According to WC, Ni2MnIn [Fm-3m] has an average DOS within approximately ±0.2 eV of the Fermi level of 0.666 states/eV per atom, an average electron speed at the Fermi level of 4.681 10⁵ m/s, a spin polarisation near the Fermi level of -32.68 % and a highest spin magnetic moment among all atomic sites of 3.368 μ_B. When Ni2MnIn (Fm-3m) is measured, the ordered moment is 3.7 μB (for Mn, 15 K, XMCD).